According to HSE06, C6H3ClF3NO [P2_1/c, #14] has a computed band gap of 4.05 eV.
At the HSE06 level, La3Si2O8F [C2/c] shows a computed band gap of 6.61 eV.
At the HSE06 level, Pb2PoS [R-3m, #166] shows a computed band gap of 0.68 eV.
At the HSE06 level, C12H8MnN2O4 [C2/c, #15] shows a computed band gap of 3.23 eV.
At the HSE06 level, Cu2MnCr3O8 [R-3m] shows a computed band gap of 0.00 eV.
At the HSE06 level, LiCaBr3 [P21/m] shows a computed band gap of 5.97 eV.
At the HSE06 level, Bi2Se3 [C2/m] shows a computed band gap of 1.36 eV. Experimentally, Bi2Se3 (R-3m) has a band gap of 0.3 eV (298 K).
At the HSE06 level, RhSiTe [P2_1/c, #14] shows a computed band gap of 0.98 eV.
According to HSE06, ZnV2O4 [I41/a] has a computed band gap of 2.78 eV.
At the r2SCAN level, Ga12RuSc4 [Im-3m, #229] shows a computed band gap of 0.00 eV.
According to HSE06, AsBrCl6Cu [P1, #1] has a computed band gap of 2.21 eV.
According to HSE06, C3Hf4Sn [P6_3/mmc, #194] has a computed band gap of 0.00 eV.
According to r2SCAN, Mg3Ru2Y4 [P2/m, #10] has a computed band gap of 0.00 eV.
At the HSE06 level, CaCoO8Te2 [Cmmm, #65] shows a computed band gap of 1.97 eV.
According to HSE06, Ni8PdS8 [Fm-3m] has a computed band gap of 0.00 eV.
At the HSE06 level, BaNb2O6 [P-31m, #162] shows a computed band gap of 4.94 eV. In experiments on BaNb2O6 (C2221), the band gap is 3.84 eV (powder, diffuse reflectance).